Simulation summary

| compound | space group | case | method | remark | volume [Å³/atom] | measured |
|---|---|---|---|---|---|---|
| PbSi5N8 | R-3m | -0.75% biaxial strain in the (0001) plane | SevenNet-l3i5 (machine-learned potential) | - | 9.6 | - |
| BiTeI | P63mc | - | PET-MAD-S 1.6+D3(BJ) (machine-learned potential) | - | 37.8 | - |
| BAlNP | R3m, No. 160 | - | DFT (PBEsol) | - | 11.4 | - |
| CoPt2Ni | Cmmm, No. 65 | ε_biax = -0.75% in the (100) plane | EAM (force field) | not the ground state | 12.7 | - |
| GeSi5 | P3m1, No. 156 | - | DFT-LDA | - | 19.9 | - |
| HgZn3Se2Te2 | Pmm2, No. 25 | ε_biax = +0.5% in the (001) plane | r2SCAN meta-GGA | - | 27.3 | - |
| BaZrS2 | R-3m, No. 166 | uniaxial strain ε = +1.5% along [1-100] | DFT (PBE) | - | 23.6 | - |
| CaLa2Sc | P-3m1, No. 164 | - | DFT (PBE) | - | 35.0 | - |
| C15 HfW2 | - | uniaxial strain ε = +1% along [111] | DFT (PBE) | - | 18.5 | unstrained HfW2 (Fd-3m): volume = 18.28 Å³/atom (diffraction) |
| HfTi3Si4 | Pmmm, No. 47 | ε_biax = +4.5% in the (001) plane | DFT (PBEsol) | - | 15.6 | - |
| Na2H2OS | Pm, No. 6 | - | DFT (PBEsol) | - | 13.9 | - |
| Sc2InGaO6 | R3, No. 146 | - | SevenNet-l3i5 (machine-learned potential) | - | 11.8 | - |
| gamma′-AlNi3 | - | - | SevenNet-l3i5 (machine-learned potential) | - | 11.2 | - |
| ScBPAs | R3m, No. 160 | - | MACE-MPA-0 (machine-learned potential) | - | 18.4 | - |
| Sn2S3Se | P3m1, No. 156 | under 1.5 GPa pressure | PBE+D3(BJ) | - | 21.6 | - |
| Cu3Ti-type Cu3Sn | - | ε_biax = +1.2% in the (001) plane | DFT (PBEsol) | - | 14.0 | unstrained Cu3Sn (Pmmn): volume = 14.05 Å³/atom (diffraction) |
| rock-salt ScN | Fm-3m | - | LAK | - | 11.6 | volume = 10.94 Å³/atom (diffraction) |
| GaAl3P2As2 | P3m1 | - | GFN1-xTB (tight binding) | - | 21.9 | - |
| Al3GaSe6 | R3, No. 146 | - | MACE-MPA-0+D3(BJ) (machine-learned potential) | - | 20.4 | - |
| BaSr2Hf3O9 | P-3m1 | - | PET-OMat-S (machine-learned potential) | - | 14.4 | - |
| Ta2RuIrO8 | Cmmm | - | SevenNet-0 (machine-learned potential) | - | 11.5 | - |
| AgCrHfS4 | P2/m, No. 10 | - | PET-OMat-S (machine-learned potential) | - | 20.5 | - |
| Cs3BrI2 | P4/mmm, No. 123 | - | DFT (PBEsol) | - | 43.3 | - |
| Ta2WRu | P4/mmm, No. 123 | - | r2SCAN meta-GGA | - | 16.3 | - |